Computed values

Q: What does MACE-MPA-0 (machine-learned potential) give for Sn3AuN (space group Pm-3m)?
A: The average volume per atom is 20.4 Å^3/atom.

Q: What does DFT-PBEsol give for MoRh2 (space group Immm)?
A: The average volume per atom is 14.0 Å^3/atom.

Q: What does DFT (r2SCAN) give for thallium(I) hexafluoroarsenate (space group R-3) (-1.5% biaxial strain parallel to (11-20))?
A: The lowest zone-center optical phonon frequency (negative if imaginary) is 45.64 cm^-1, the relative permittivity εr (electronic contribution, averaged over directions) is 2.399 and the isotropically averaged refractive index n(λ → ∞) is 1.549.

Task: estimate the DFT (r2SCAN) result for BaPd2Au (space group R-3m).
Answer: electronic DOS in a window of about ±0.2 eV centered on the Fermi energy 0.328 states/eV per atom, avg. Fermi velocity vF 8.547 10⁵ m/s, orientationally averaged unscreened plasma frequency 5.170 eV, in-plane Drude plasma frequency 6.073 eV, Drude plasma energy ħω_p along the c axis 2.535 eV and orientationally averaged ρλ figure of merit 16.60 10⁻¹⁶ Ω m²

Q: What does AM05 give for IrRu3 (space group P63/mmc) (remark: doubtful)?
A: The electronic DOS in a window of about ±0.2 eV centered on the Fermi energy is 0.824 states/eV per atom.

Q: What does DFT (LDA) give for strontium aluminum tantalate (space group P4/mmm) (remark: doubtful: it includes the strain energy of another functional's geometry)?
A: The formation energy from the elements is -3.65 eV/atom.

Task: estimate the DFT-PBEsol result for CaInAlTe4 (space group P4/nbm).
Answer: Debye temperature derived from elastic moduli 181.1 K

Task: estimate the DFT-PBEsol result for Mo3Sb (space group Pm-3n) (remark: without LO-TO splitting).
Answer: maximum zone-center phonon frequency (no LO-TO splitting) 249 cm^-1

Task: estimate the BEEF-vdW result for Ga4In2PSb5 (space group P3m1) (+2.4% biaxial strain parallel to (11-20)).
Answer: strain energy 9.240 meV atom⁻¹ and average in-plane stress (σxx + σyy)/2 (tensile > 0) 1.898 GPa

Task: estimate the DFT (r2SCAN) result for In7AlN4P4 (space group P3m1).
Answer: formation energy from the elements -0.09 eV/atom

Q: What does DFT-PBEsol give for Al4N2PSb (space group Cm)?
A: The lowest zone-center optical phonon frequency (negative if imaginary) is 75.71 cm^-1.

Measurements on MnCoGe (hexagonal Ni2In-type, P63/mmc) find a saturation moment per atom of 0.9267 μB (literature measurement).
Q: What does AM05 give for Ni2In-type MnCoGe (+1.6% biaxial strain parallel to (10-10))?
A: The net spin moment is 1.11 μB per atom.

Q: What does DFT-PBEsol give for Ba2CaTe3 (space group P-3m1)?
A: The average electron effective mass is 0.35 mₑ.

Task: estimate the SevenNet-0+D3(BJ) (machine-learned potential) result for BeMn3Se4 (space group Cm) (remark: doubtful).
Answer: average volume per atom 22.3 Å^3/atom

Q: What does hybrid DFT (HSE06) give for CdInSbTe (space group R3m)?
A: The average volume per atom is 35.3 Å^3/atom.

Task: estimate the DFT-PBEsol result for Au2HgGeTe4 (space group I-42m) (+1% [100] uniaxial strain).
Answer: electronic DOS in a window of about ±0.2 eV centered on the Fermi energy 0.170 states/eV per atom, strain energy 0.224 meV atom⁻¹ and longitudinal stress in uniaxial tension (+) or compression (−) 0.253 GPa

Task: estimate the PET-OMAD-S (machine-learned potential) result for NaAgS (space group P4/nmm) (remark: without LO-TO splitting).
Answer: maximum zone-center phonon frequency (no LO-TO splitting) 243 cm^-1

Q: What does DFT (r2SCAN) give for NbAu3 (space group P4/nmm) (in the VAu3 lattice)?
A: The electronic DOS in a window of about ±0.2 eV centered on the Fermi energy is 0.607 states/eV per atom.

Q: What does DFT (r2SCAN) give for In2GaAlAs3P (space group Cm) (-2% biaxial strain parallel to (001))?
A: The theoretical bandgap is 0.97 eV.

Q: What does hybrid DFT (HSE06) give for ZrRh2Cu (space group P4/mmm)?
A: The C13 is 161.8 GPa, the C33 is 292.9 GPa, the C44 is 103.3 GPa, the ν_VRH is 0.304, the speed of sound (longitudinal, polycrystalline) is 5.565 km s⁻¹ and the transverse sound velocity vt of the polycrystalline aggregate is 2.952 km s⁻¹.

Q: What does PET-OMat-S (machine-learned potential) give for MgAl4As4Se (space group R3m)?
A: The compression modulus is 62 GPa.

Q: What does SCAN+rVV10 give for MgTiRuIr (space group Imm2)?
A: The electronic DOS in a window of about ±0.4 eV centered on the Fermi energy is 0.652 states/eV per atom.

Task: estimate the r2SCAN+D3(BJ) result for In2Sb2S3Te3 (space group R-3m).
Answer: average volume per atom 27.0 Å^3/atom

Q: What does SOGGA give for Ta3MoGa2C2 (space group P3m1)?
A: The average volume per atom is 13.7 Å^3/atom.